r²SCAN+rVV10 gives a 2D sheet of WTaSe2S2 (remark: doubtful: it includes the strain energy of another functional's geometry) a formation enthalpy of -0.85 eV per atom.
r²SCAN gives NbTaAsP [Cm] (under uniaxial strain of +1.2% in the [010] direction) a strain energy E_s of 1.500 meV per atom and a uniaxial stress (tension positive) of 2.251 GPa.
r²SCAN+D3(BJ) predicts that InGaSe2Te [P3m1] has a density of states N(E) averaged over approximately E_F ± 0.4 eV of 0.258 states/eV per atom.
AM05 predicts that Cu2Sb [P4/nmm] has a density of states N(E) averaged over approximately E_F ± 0.2 eV of 0.283 states/eV per atom.
GGA-PBE predicts that NiCoPd2O4 [C2/m] has a density of states N(E) averaged over approximately E_F ± 0.2 eV of 0.450 states/eV per atom, a spin polarisation of the electronic states near the Fermi level of 41.26 % and a maximum local spin moment of 0.707 μ_B.
GGA-PBE gives ScLuSi2O7 [C2] (under uniaxial strain of -0.75% in the [100] direction) a lattice parameter a of 6.613 Å, a lattice parameter b of 8.734 Å, a lattice constant c of 4.752 Å, a mass density of 4.807 g/cc, a mean nearest-neighbor separation of 1.734 Å and a distance from lutetium to the closest atom in its first coordination shell of 2.178 Å.
r²SCAN gives Ni3PtGe4 [Pmc2_1] (under uniaxial strain of +4.5% in the [100] direction) (remark: doubtful) a strain energy E_s of 9.807 meV per atom.
When ZrTiO4 (alloy, Pbcn) is measured, the band gap is 3.65 eV (diffuse reflectance at room temperature). GGA-PBEsol predicts that ZrTiO4 [P-4m2] has a calculated band-gap energy of 2.40 eV.
PBEsol+U gives CrAgO2 [C2/m] (cell parameters taken from NaCrO2) a magnetic moment per atom of 0.00 μ_B/atom.
In the lab, InAgSe2 (I-42d) shows a volume of 27.00 Å³/atom (diffraction). PET-OMat-S (machine-learned potential) gives InAgSe2 [R-3m] a volume of 23.0 A^3/atom.
GGA-PBEsol gives hcp Tm [P63/mmc] (-3% uniaxial strain along [11-20], other dimensions held) a mean nearest-neighbor separation of 3.414 Å, a distance from thulium to the closest atom in its first coordination shell of 3.414 Å and a d_max from Tm to its first coordination shell of 3.517 Å.
In the lab, FeNi3 (Pm-3m) shows a volume of 11.14 Å³/atom (diffraction). EAM (force field) gives FeNi3 [R-3m] a volume of 11.1 A^3/atom.
GGA-PBEsol predicts that Pb2ZrHfO6 [Pmm2] (+2% biaxial strain in the (001) plane) has a volume of 14.6 A^3/atom.
GGA-PBEsol gives Sn3CuAu2 [C2/m] (under uniaxial strain of +2% in the [010] direction) a volume of 21.2 A^3/atom.
MACE-MPA-0 (machine-learned potential) predicts that rock-salt ZrN [Fm-3m] ((001)-plane biaxial strain: +3%) has a strain energy E_s of 32.77 meV per atom and a mean in-plane stress σ_∥ (positive = tensile) of 13.21 GPa.
GGA-PBE gives a 2D sheet of Y2C2IBr (uniaxial strain ε_xx = +1%, x ∥ shortest lattice vector) a density of states N(E) averaged over approximately E_F ± 0.2 eV of 0.306 states/eV per atom, a strain energy E_s of 0.429 meV per atom and a uniaxial membrane stress (negative in compression) of 0.968 N/m.
GGA-PBEsol predicts that ZnPd2Ni [P4/mmm] has a volume of 13.1 A^3/atom.
PET-MAD-S 1.6 (machine-learned potential) predicts that hcp Ru [P63/mmc] (at 8 GPa) (remark: without LO-TO splitting) has a highest phonon wavenumber at q = 0 (without LO–TO splitting) of 250 cm-1.
r²SCAN predicts that In4GaAlN6 [Cm] (-3.6% uniaxial strain along [100], other dimensions held) has an average electron effective mass of 0.12 m0.
GGA-PBE predicts that Al2BiScO6 [R3] has a mass density of 6.251 g/cc, a mean nearest-neighbor separation of 1.972 Å, a lattice parameter a of 5.273 Å, a lattice constant c of 13.37 Å and a mean bond length between the Al site and its 3 nearest neighbours of 1.901 Å.
GGA-PBEsol predicts that ZnHgS2 [P3m1] ((11-20)-plane biaxial strain: +1%) has a strain component in the direction normal to (11-20) of -1.054 %.
GGA-PBE predicts that SrGeMoO6 [P312] (ε_biax = -2.25% in the (11-20) plane, all other strains zero) has a strain energy E_s of 10.16 meV per atom and a mean in-plane stress σ_∥ (positive = tensile) of -5.249 GPa.
LDA gives Cd3ZnTe2Se2 [Amm2] (-2.4% uniaxial strain along [001]) a calculated band-gap energy of 0.25 eV.
In experiments on unstrained Fe2MgO4 (spinel, Fd-3m), the saturation moment per atom is 0.157 μB. SCAN predicts that Fe2MgO4 [I4_1/amd] (under uniaxial strain of -2.4% in the [100] direction) has a magnetic moment per atom of 0.00 μ_B/atom.
When CoYO3 (Pnma) is measured, a = 5.419, b = 7.366, c = 5.139 Å (300 K, neutron powder diffraction, on the paper's own axes). PBE+U predicts that CoYO3 [Pnma] has a lattice parameter a of 5.465 Å, a lattice parameter b of 7.410 Å and a lattice constant c of 5.170 Å.
HSE06@PBE predicts that CdPb2F6 [I4/mmm] has a calculated band-gap energy of 5.22 eV.
LDA predicts that SnGeO4 [Cmmm] (remark: without LO-TO splitting) has a highest phonon wavenumber at q = 0 (without LO–TO splitting) of 796 cm-1.
GGA-PBE predicts that AlPt3Na [P6/mmm] (under uniaxial strain of +2% in the [0001] direction) has a volume of 17.7 A^3/atom.
SevenNet-0 (machine-learned potential) gives TiZr6Te2 [P-62m] a formation enthalpy of -0.42 eV per atom.
GGA-PBE predicts that Ba2LaRuO6 [R-3] (at 10 GPa) has a ΔV/V of -6.839 %.
rVV10 gives a 2D sheet of WS2 (remark: without LO-TO splitting) a highest phonon wavenumber at q = 0 (without LO–TO splitting) of 415 cm-1.
r²SCAN gives IrMnCa3O6 [R-3c] a maximum local spin moment of 4.290 μ_B.